Computed values

## orthorhombic CaVCrB<sub>6</sub> in Imm2, -1.6% biaxial strain in the (001) plane
r2SCAN results
longest distance from V to its first shell of neighbours: 2.199 Å
strain normal to the (001) plane: 0.871 %

## trigonal CoNi<sub>3</sub>Cu<sub>2</sub> in P-3m1
HSE06 results
net magnetic moment: 0.83 μB/atom

## orthorhombic VFe<sub>2</sub>C in Pna2<sub>1</sub>, -2.25% uniaxial strain along [100]
r2SCAN results
remark: doubtful
density of states within about 0.4 eV of the Fermi level: 0.626 states/eV per atom
spin polarisation near the Fermi level: -33.43 %
largest spin moment on one atom: 2.306 μB
energy relative to the unstrained cell: 3.983 meV/atom
uniaxial stress, positive in tension: -5.339 GPa

## rock-salt HfN
HSE06 results
remark: doubtful
energy relative to the P63/mmc structure: -3.48 meV/atom

## trigonal Sc<sub>3</sub>UCo<sub>6</sub>Ge<sub>2</sub> in P3m1
HSE06 results
volume: 13.8 Å³/atom

## Na2SrSnSe4 in I-42m
PET-MAD-S 1.6 (machine-learned potential) results
volume: 28.9 Å³/atom

## orthorhombic V<sub>2</sub>Ni<sub>3</sub> in Cmcm
HSE06 results
net magnetic moment: 0.72 μB/atom

## SrCu2O3 in Cmmm, +1.5% uniaxial strain along [001]
MACE-MPA-0 (machine-learned potential) results
energy relative to the unstrained cell: 0.878 meV/atom
uniaxial stress, positive in tension: 1.349 GPa

## stannite Cu<sub>2</sub>MnSnS<sub>4</sub> in I-42m
LDA results
density of states within about 0.2 eV of the Fermi level: 0.150 states/eV per atom
spin polarisation near the Fermi level: 27.78 %
largest spin moment on one atom: 4.371 μB
measured: ordered moment = 4.28 μB (single crystal, for Mn, 2 K, single-crystal neutron diffraction)

## orthorhombic Ti<sub>3</sub>Pd<sub>4</sub>Si<sub>4</sub> in Immm
r2SCAN+rVV10 results
formation energy: -0.75 eV/atom

## tetragonal BaLaNiRuO<sub>6</sub> in I-4
r2SCAN results
formation energy: -2.33 eV/atom

## rhombohedral V<sub>2</sub>Se<sub>3</sub>Te in R3m
optB88-vdW results
density of states within about 0.2 eV of the Fermi level: 0.411 states/eV per atom
spin polarisation near the Fermi level: -62.17 %
largest spin moment on one atom: 0.968 μB

## C8O4S2 in Pca21
r2SCAN+D3(BJ) results
lattice constant a: 13.96 Å
lattice constant b: 5.987 Å
lattice constant c: 9.450 Å
density: 1.885 g/cm³
mean distance to the nearest neighbour: 1.323 Å
measured: a = 14.136, b = 5.998, c = 9.688 Å (diffraction, on the paper's own axes)

## tetragonal V<sub>5</sub>RuSi<sub>2</sub> in P-4m2
WC results
density of states within about 0.2 eV of the Fermi level: 0.529 states/eV per atom

## CsCl-type CoSi in Pm-3m, -0.8% uniaxial strain along [001]
PBEsol results
volume: 10.4 Å³/atom

## orthorhombic TlPbI<sub>3</sub> in Cmcm
r2SCAN results
lattice constant a: 4.662 Å
lattice constant b: 15.23 Å
lattice constant c: 11.90 Å
density: 6.227 g/cm³
mean distance to the nearest neighbour: 3.285 Å
shortest distance from Pb to its first shell of neighbours: 3.223 Å
measured: a = 4.622, b = 14.871, c = 11.814 Å (295 K, powder X-ray diffraction, on the paper's own axes), density = 6.39 g/cm³ (single crystal)

## Sn2O in P42/mnm
PBEsol results
volume: 20.5 Å³/atom

## monoclinic MoSn<sub>3</sub>S<sub>6</sub>Se<sub>2</sub> in C2/m
MACE-MPA-0 (machine-learned potential) results
lowest optical phonon at the zone centre (negative if imaginary): -67.29 cm⁻¹

## monoclinic PdAgBr<sub>6</sub> in C2/m, +1.5% biaxial strain in the (001) plane
TASK results
computed band gap: 0.00 eV

## bct Sn in I4/mmm
r2SCAN results
elastic Debye temperature: 101.6 K
measured: Sn (I41/amd): Debye temperature = 200 K (calorimetric, limit T to 0 K)

## orthorhombic Y<sub>4</sub>PtAl<sub>3</sub> in Pmm2, -3% biaxial strain in the (010) plane
PBEsol results
volume: 22.5 Å³/atom

## tetragonal Cr<sub>3</sub>PtN in P-4m2
OFR2 results
net magnetic moment: 0.00 μB/atom

## orthorhombic CuAlTe<sub>2</sub> in Pmn2<sub>1</sub>
B1WC results
remark: doubtful
computed smallest direct gap: 1.148 eV
measured: CuAlTe2 (I-42d): band gap = 2.06 eV

## Cd2Zn3Se3Te2 in R3m, at 2 GPa
GW (G0W0@r2SCAN) results
computed band gap: 1.05 eV

## D024 TiPt<sub>3</sub> in P6<sub>3</sub>/mmc, +2% biaxial strain in the (0001) plane, other dimensions held
PBEsol results
energy relative to the unstrained cell: 20.74 meV/atom
mean in-plane stress, positive in tension: 10.97 GPa

## rhombohedral Ge<sub>6</sub>HfSe<sub>8</sub> in R-3
r2SCAN+rVV10 results
hole mass (harmonic mean over directions): 2.246 m_e

## tetragonal FeIr<sub>8</sub> in I4/mmm, +3% biaxial strain in the (001) plane
r2SCAN results
remark: doubtful: the average over energy may be far from the value at the Fermi level itself, and can even change the other way
density of states within about 0.2 eV of the Fermi level: 0.923 states/eV per atom

## TiFeAs in P-62m
PBEsol results
density: 7.564 g/cm³
mean distance to the nearest neighbour: 2.424 Å
lattice constant a: 6.087 Å
lattice constant c: 3.667 Å
mean distance from the Ti site to its 15 nearest neighbours: 2.838 Å

## tetragonal RhPt<sub>2</sub>Cu<sub>4</sub>Ni in I4/mmm, -0.5% biaxial strain in the (001) plane
HSE06 results
density of states within about 0.2 eV of the Fermi level: 0.605 states/eV per atom
energy relative to the unstrained cell: 0.357 meV/atom
mean in-plane stress, positive in tension: -0.736 GPa

## monoclinic LaCN<sub>2</sub>Cl in P2<sub>1</sub>/m, -2.4% biaxial strain in the (001) plane
revTPSS results
volume: 15.5 Å³/atom
measured: unstrained LaCN2Cl (P21/m): volume = 15.92 Å³/atom (diffraction)

## C10Br8 in P21/c
HSE06+D3 results
density: 3.064 g/cm³
mean distance to the nearest neighbour: 1.605 Å
lattice constant a: 11.65 Å
lattice constant b: 6.438 Å
lattice constant c: 13.01 Å
β of the conventional cell: 122.5 °

## tetragonal Ca<sub>2</sub>FeO<sub>3</sub>Cl in P4/nmm, +1% biaxial strain in the (001) plane
r2SCAN results
volume: 14.5 Å³/atom
measured: unstrained Ca2FeO3Cl (P4/nmm): volume = 14.44 Å³/atom (diffraction)